Simulation summary

Crystal & Space group & System & experiment & Functional & Remark & Result \\
\hline
BN & - & neutral N-site vacancy (VN) in a sheet, 32-atom cell, N-rich & - & r2SCAN meta-GGA & - & formation energy E_f 8.24 eV \\
ε-FeSi-type NiSi & - & In-on-Si substitution (InSi), 6.25% In & - & DFT (PBE) & - & lattice parameter a 4.556 Å; average nearest-neighbor distance at the 7-coordinate dopant site 2.600 Å; atomic volume change ΔΩ/Ω0 2.491 % \\
InAl5N6 & R3 & neutral N vacancy (site 4 of 4), 24-atom cell & - & r2SCAN meta-GGA & - & average outward displacement of the defect's nearest neighbors 0.045 Å; largest host-atom relaxation distance 0.051 Å \\
Na2BrCl(110) & P4/mmm & 8.7 Å film & - & PBE+D3 & - & CBM depth below vacuum 2.01 eV \\
alpha-GeS & - & - & band gap = 1.65 eV & HSE06@PBE & - & calculated bandgap 1.70 eV \\
SnCaO3 & R-3 & neutral Ca-site vacancy (VCa), 30-atom cell & undoped SnCaO3 (R-3): band gap = 4.4 eV (powder, optical absorption) & DFT (PBEsol) & doubtful & calculated largest eigenvalue gap in the neighborhood of the Fermi level 2.789 eV \\
Sn2Pb2SeS3 & I4/mmm & - & - & WC & doubtful: it includes the strain energy of another functional's geometry & SnPbSe2–SnPbS2 mixing energy (P4/mmm endmembers as reference) 4.128 meV/atom \\
ferrite (Fe) & - & Li on a lattice site (LiFe), 6.25% Li & - & DFT (PBE) & - & average DOS within approximately ±0.4 eV of the Fermi level 0.979 states/eV per atom; spin polarization near EF 9.76 %; total magnetization of the cell 33.15 μB; maximum atom-resolved spin moment 2.337 μB \\
ScYN2(010) & C2/m & 5.0 Å film & - & RPBE & - & CBM depth below vacuum 2.19 eV \\
2H-Si & - & - & a = 3.8, c = 6.28 Å (δ-Si, α-La type, decompressed from β-Si); Si (Fd-3m): density = 2.3 g/cm³ (298 K, rounded value) & DFT (PBEsol) & - & lattice parameter a 3.826 Å; lattice parameter c 6.327 Å; ρ_calc 2.325 g/cm3; average distance from each atom to its closest neighbor 2.349 Å; shortest distance between non-H atoms 2.349 Å \\
Li2KPS4(100) & I-42m & 6.5 Å film & - & DFT (PBE) & - & CBM depth below vacuum 2.89 eV \\
Pd2GeSi(100) & Pmn2_1 & 6.9 Å film & - & DFT (PBE) & - & work function Φ 4.52 eV \\
high-pressure rhombohedral KO3Cl(11-20) & - & 11.4 Å film & - & LAK & - & IP 6.85 eV \\
ZrSi5N8 & I-4 & neutral Si-site vacancy (VSi) (site 1 of 2), 28-atom cell, from the pure elements & - & PET-OMat-S (machine-learned potential) & - & formation energy E_f 7.32 eV \\
CsI & Fm-3m & (001) surface, 11.5 Å film & - & DFT (PBE) & - & E_surf 0.07 J m⁻² \\
Zr2HfN3 & I4/mmm & - & - & DFT (PBE) & - & average DOS within approximately ±0.2 eV of the Fermi level 0.315 states/eV per atom; Hill-averaged shear modulus GH 152.7 GPa; Young's modulus (Voigt–Reuss–Hill average) 382.0 GPa; elastic constant C11 451.6 GPa; elastic constant C12 206.6 GPa; elastic constant C13 109.4 GPa \\
NiPtTi2Si2 & Pmn2_1 & Ag-on-Pt substitution (AgPt), 1 in 4 & - & AM05 & - & average DOS within approximately ±0.4 eV of the Fermi level 0.548 states/eV per atom \\
double perovskite TiLa2MgO6(010) & - & 5.6 Å film & - & DFT (PBE) & - & IP 5.21 eV \\
Fe3C & Pnma & Co-on-Fe substitution (CoFe) (13-fold site), 1 in 24 & - & DFT (PBEsol) & - & substitution energy E_sub 0.05 eV \\
alpha-quartz GeO2 & P3221 & (10-11) surface, 10.5 Å film & - & DFT (PBEsol) & doubtful: it includes the strain energy of another functional's geometry & E_surf 1.24 J m⁻² \\
Ge5Si3C2 & Cm & (010) surface, 7.3 Å film & - & DFT-LDA & - & IP 5.04 eV \\
wurtzite AlAs & P63mc & neutral As interstitial, 36-atom cell & - & DFT-LDA & doubtful & total magnetization of the cell 0.493 μB; maximum atom-resolved spin moment 0.063 μB \\
PrCdMg2 & Fm-3m & - & - & MACE-MPA-0 (machine-learned potential) & - & compression modulus 42 GPa \\
Pt2Mo-type VNi2 & Immm & - & - & DFT-LDA & - & average DOS within approximately ±0.2 eV of the Fermi level 0.807 states/eV per atom; average Fermi velocity 3.659 10⁵ m/s \\
Cs2Rb2Se3S3(010) & Cm & 8.0 Å film & - & DFT-LDA & - & CBM depth below vacuum 3.28 eV \\
Zr2HfS6 & - & two-dimensional crystal & - & DFT (PBE) & - & CBM depth below vacuum 5.23 eV \\
TaMo4 & Fmmm & (010) surface, 6.8 Å film & - & EAM (force field) & - & E_surf 2.14 J m⁻² \\
SnIn3Ag2Cu2 & Pmm2 & - & - & DFT-LDA & - & average DOS within approximately ±0.4 eV of the Fermi level 0.343 states/eV per atom \\
AlYO3 & R32 & neutral H interstitial defect (H_i), 40-atom cell, from the pure elements & - & r2SCAN meta-GGA & doubtful: it includes the strain energy of another functional's geometry & formation energy E_f 2.31 eV \\
CoNiSi4 & Imma & neutral Co-on-Ni antisite (site 1 of 2), 24-atom cell & - & DFT (PBE) & - & average outward displacement of the defect's nearest neighbors -0.027 Å; largest host-atom relaxation distance 0.028 Å \\
InGaSeTe & R3m & - & - & DFT-LDA & doubtful: it includes the strain energy of another functional's geometry & formation enthalpy -0.32 eV/atom \\
In4CuMn & I422 & - & - & MS2 & not the ground state & magnetic moment 0.50 μB/atom \\